Simulation summary

Compound  Space group  Case  Theory  Remark  Result  experiment
rhombohedral Ti2AgAl3  #166  -  EAM (force field)  doubtful: it relaxed to a cell whose proportions differ from the given one's by over 8%  Voigt–Reuss–Hill shear modulus 26.99 GPa; Young's modulus E in the Hill approximation 72.96 GPa; elastic stiffness constant C11 113.3 GPa; elastic stiffness constant C12 65.48 GPa; elastic stiffness constant C13 63.70 GPa; elastic stiffness constant C33 126.6 GPa  -
zinc-blende GaSb  F-43m  at 3 GPa  PET-OMAD-S (machine-learned potential)  -  Voigt–Reuss–Hill shear modulus 26.16 GPa; Young's modulus E in the Hill approximation 68.85 GPa; elastic stiffness constant C11 84.30 GPa; elastic stiffness constant C12 51.42 GPa; elastic stiffness constant C44 35.71 GPa; Poisson's ratio ν_H in the Hill approximation 0.316  GaSb (F-43m) at ambient pressure: shear modulus = 34 GPa (polycrystal, 298 K), C44 = 43.2 GPa (300 K); GaSb (cubic, F-43m) at ambient pressure: Young's modulus = 76 GPa (298 K), C11 = 88.4 GPa (single crystal), C12 = 40.4 GPa (298 K); GaSb (sphalerite, F-43m) at ambient pressure: Poisson's ratio = 0.3
LaYSiSe  R3m  -  PET-MAD-S 1.6 (machine-learned potential)  -  Voigt–Reuss–Hill shear modulus 31.09 GPa; Young's modulus E in the Hill approximation 79.25 GPa; elastic stiffness constant C11 92.16 GPa; elastic stiffness constant C12 31.44 GPa; elastic stiffness constant C13 46.27 GPa; elastic stiffness constant C33 98.14 GPa  -
cubic CdZnSc4O8  #216  -  PET-OMAD-S (machine-learned potential)  -  Voigt–Reuss–Hill shear modulus 60.47 GPa; Young's modulus E in the Hill approximation 160.2 GPa; elastic stiffness constant C11 210.7 GPa; elastic stiffness constant C12 123.0 GPa; elastic stiffness constant C44 74.99 GPa; Poisson's ratio ν_H in the Hill approximation 0.325  -
monoclinic Pb3CdSe4  #12  -  PET-OMAD-S (machine-learned potential)  -  Voigt–Reuss–Hill shear modulus 22.13 GPa; Young's modulus E in the Hill approximation 58.21 GPa; Poisson's ratio ν_H in the Hill approximation 0.315; longitudinal sound speed in the polycrystalline material 3.172 km/s; transverse acoustic velocity v_T in polycrystalline form 1.649 km/s; Debye temperature from elastic constants 183.6 K  -
Y5ScWO12  P1  -  DFT-PBEsol  -  Voigt–Reuss–Hill shear modulus 71.63 GPa; Young's modulus E in the Hill approximation 186.2 GPa; highest Γ-point phonon frequency of the simulation cell 793.5 cm-1; ΔE_mix vs. R-3 Sc6WO12 and R-3 Y6WO12 4.599 meV per atom; Poisson's ratio ν_H in the Hill approximation 0.300; longitudinal sound speed in the polycrystalline material 6.551 km/s  -
tetragonal W4AlGe  #97  -  PET-OMAD-S (machine-learned potential)  -  Voigt–Reuss–Hill shear modulus 110.9 GPa; Young's modulus E in the Hill approximation 289.9 GPa; elastic stiffness constant C11 361.5 GPa; elastic stiffness constant C12 237.3 GPa; elastic stiffness constant C13 155.5 GPa; elastic stiffness constant C33 430.2 GPa  -
monoclinic AgAlSeTe  #9  -  PET-OMAD-S (machine-learned potential)  -  Voigt–Reuss–Hill shear modulus 16.93 GPa; Young's modulus E in the Hill approximation 45.84 GPa; highest Γ-point phonon frequency of the simulation cell 340.0 cm-1; Poisson's ratio ν_H in the Hill approximation 0.353; longitudinal sound speed in the polycrystalline material 3.766 km/s; transverse acoustic velocity v_T in polycrystalline form 1.793 km/s  -
monoclinic NiP2  -  -  DFT-r2SCAN  -  Voigt–Reuss–Hill shear modulus 76.69 GPa; Young's modulus E in the Hill approximation 189.8 GPa; Poisson's ratio ν_H in the Hill approximation 0.238; longitudinal sound speed in the polycrystalline material 6.990 km/s; transverse acoustic velocity v_T in polycrystalline form 4.100 km/s  -
cubic MgCu4Tl  #216  -  PET-OMat-S (machine-learned potential)  -  Voigt–Reuss–Hill shear modulus 29.89 GPa; Young's modulus E in the Hill approximation 80.05 GPa; elastic stiffness constant C11 114.4 GPa; elastic stiffness constant C12 67.01 GPa; elastic stiffness constant C44 34.93 GPa; Poisson's ratio ν_H in the Hill approximation 0.339  -
trigonal Ga4Al2AsSb5  #156  -  DFT-PBEsol  -  Voigt–Reuss–Hill shear modulus 30.46 GPa; Young's modulus E in the Hill approximation 76.95 GPa; elastic stiffness constant C11 98.84 GPa; elastic stiffness constant C12 34.23 GPa; elastic stiffness constant C13 28.30 GPa; elastic stiffness constant C33 107.5 GPa  -
monoclinic Ag2CdSnSTe3  #8  -  PET-OMat-S (machine-learned potential)  -  Voigt–Reuss–Hill shear modulus 13.16 GPa; Young's modulus E in the Hill approximation 35.44 GPa; Poisson's ratio ν_H in the Hill approximation 0.346; longitudinal sound speed in the polycrystalline material 3.174 km/s; transverse acoustic velocity v_T in polycrystalline form 1.539 km/s; Debye temperature from elastic constants 161.8 K  -